DFT results

compound & symmetry & case & method & remark & result & measured \\
\hline
Sr$_2$PbNbO$_6$ (strontium lead niobium oxide) & P4/mmm & - & PBE & - & mean atomic volume 15.2 Å³ per atom & - \\
La-Co compound La$_2$Co$_3$ & Cmce & ε$_{biax}$ = +2% in the (001) plane & PBEsol & - & calculated band gap E$_g$ 0.00 eV & - \\
KPbAs (potassium lead arsenide) & P4$_2$/mmc & - & PBEsol & without LO-TO splitting & top zone-centre optical mode 302 cm-1 & - \\
Ni-Al compound Ni$_2$Al & P$\bar{3}$m1 & (11$\bar{2}$0) in-plane biaxial strain of +2%, no out-of-plane cell relaxation & MEAM (force field) & doubtful: this method may have relaxed the cell to another structure than the given one & total energy per atom referenced to zero strain 10.60 meV atom⁻¹; avg. in-plane stress (+ = tension) 6.909 GPa & - \\
MgZnCl$_4$ (magnesium zinc chloride) & P$\bar{4}$m2 & - & rev-vdW-DF2 & doubtful & directional harmonic mean hole mass ⟨1/m$_h$*⟩⁻¹ 1.693 m0 & - \\
MgMnTe2 & P-4m2 & - & r²SCAN+rVV10 & - & calculated band gap E$_g$ 2.50 eV & - \\
KLiNb$_2$O$_6$ (potassium lithium niobium oxide) & R3 & - & HSE06@PBE & - & calculated minimum direct band gap 4.582 eV & - \\
Fe2IrPd & P4/mmm & - & LDA & not the ground state & density of electronic states g(E) within roughly 0.2 eV on either side of the Fermi level 1.155 states/eV per atom; ⟨v$_F$⟩ 2.992 10⁵ m/s; spin polarization P close to the Fermi level 4.02 %; maximum local spin moment 2.650 Bohr magnetons & - \\
MnPbS2 & C2/m & - & PBE & doubtful & average electron effective mass 0.29 m0 & - \\
HgInO2 & P4mm & - & PBE+D3(BJ) & doubtful & ⟨v$_F$⟩ 4.475 10⁵ m/s & - \\
In$_2$S$_3$ (indium sulfide) & R$\bar{3}$m & - & optB88-vdW & - & calculated band gap E$_g$ 0.35 eV & In2S3 (I41/amd): band gap = 2.12 eV (powder, optical characterisation) \\
wurtzite AlAs & P6$_3$mc & - & PBE & - & theoretical density 3.594 g/cm3; mean NN distance 2.480 Å; lattice constant a 4.045 Å; cell parameter along the c axis 6.648 Å; avg. NN distance at the Al site (4 neighbors) 2.482 Å & AlAs (zincblende, F-43m): density = 3.76 g/cm³ (calculated from lattice parameter) \\
Ge$_6$Si$_5$Sn & Pmm2 & -1.5% uniaxial deformation along [010] & PBEsol & - & mean atomic volume 22.3 Å³ per atom & - \\
HfN$_8$Si$_5$ & I$\bar{4}$ & +1.6% uniaxial deformation along [001] & PBEsol & - & ⟨ε$_⊥$⟩ -0.555 % & - \\
hexagonal La2O3 & P-3m1 & - & GW (G0W0 from PBE) & - & calculated minimum direct band gap 5.625 eV & La2O3 (C-form, Ia-3): optical gap = 5.6 eV (film, onset of strong absorption, UV absorption edge) \\
InP (indium phosphide) & - & - & PBEsol & doubtful & ε(0) 15.1 & static permittivity = 12.6 (zincblende, 298 K) \\
Se & Pbam & at a pressure of 1 GPa & PBE & doubtful & ΔH relative to C2/m -20.70 meV atom⁻¹ & - \\
SrPbZr$_2$O$_6$ (strontium lead zirconium oxide) & Pmm2 & ε$_{biax}$ = +0.8% in the (010) plane & PBE & doubtful & average electron effective mass 1.28 m0 & - \\
Ru-Ni-Al compound RuNiAl$_2$ & P4mm & - & TPSS & - & density of electronic states g(E) within roughly 0.4 eV on either side of the Fermi level 0.447 states/eV per atom & - \\
WMoTe4 & - & sheet & PBEsol & - & in-plane ⟨Y$_{2D}$⟩ 91.75 N/m & - \\
LaB2C2 & P4/mbm & +2% biaxial strain in the (001) plane & LDA & - & calculated band gap E$_g$ 0.00 eV & - \\
HfTa$_2$Nb$_2$C$_5$ (hafnium tantalum niobium carbide) & R$\bar{3}$m & ε$_{biax}$ = -4.5% in the (0001) plane & PBEsol & - & calculated band gap E$_g$ 0.00 eV & - \\
Pt3Zn & Pm-3m & on the lattice of Pt3Sn & PBE & - & bulk modulus B 112 GPa & - \\
Bi$_2$RuFeO$_6$ (bismuth ruthenium iron oxide) & R3 & - & r2SCAN & doubtful: it includes the strain energy of another functional's geometry & ΔE$_f$ -1.27 eV per atom & - \\
O$_8$Si$_3$Ti & R3m & at a pressure of 1.5 GPa & PBE & - & mean atomic volume 18.8 Å³ per atom & - \\
W-Ni-Zn compound W$_6$NiZn & Pm$\bar{3}$ & - & PET-OMat-S (machine-learned potential) & - & mean atomic volume 15.3 Å³ per atom & - \\
B2 YZn & Pm-3m & -1% biaxial strain in the (111) plane & PBEsol & - & density of electronic states g(E) within roughly 0.2 eV on either side of the Fermi level 1.158 states/eV per atom; ⟨v$_F$⟩ 2.835 10⁵ m/s; total energy per atom referenced to zero strain 2.121 meV atom⁻¹; avg. in-plane stress (+ = tension) -1.430 GPa & - \\
Hf5C2N3 & R-3m & - & PBE & doubtful & cell parameter along the c axis 39.69 Å & - \\
GeHfO$_8$TiZr & I$\bar{4}$ & ε$_{biax}$ = +2% in the (001) plane & PBE & - & lattice constant a 5.044 Å; cell parameter along the c axis 10.41 Å; theoretical density 6.499 g/cm3; mean NN distance 1.901 Å; minimum first-shell coordination distance d$_{min}$ of Hf 2.154 Å; maximum distance from Hf to its first-shell neighbors 2.289 Å & - \\
FeCo$_2$NiB$_2$ (iron cobalt nickel boride) & Cm & - & PBE & - & density of electronic states g(E) within roughly 0.2 eV on either side of the Fermi level 1.037 states/eV per atom; spin polarization P close to the Fermi level -45.99 %; maximum local spin moment 1.910 Bohr magnetons & - \\
beta-Si3N4 & P63/m & +1.6% biaxial strain in the (11-20) plane & PET-OMAD-S (machine-learned potential) & - & total energy per atom referenced to zero strain 7.304 meV atom⁻¹; avg. in-plane stress (+ = tension) 6.867 GPa & - \\
C15 ZrZn2 & Fd-3m & - & PBEsol & - & mean atomic volume 16.1 Å³ per atom & volume = 16.86 Å³/atom (diffraction) \\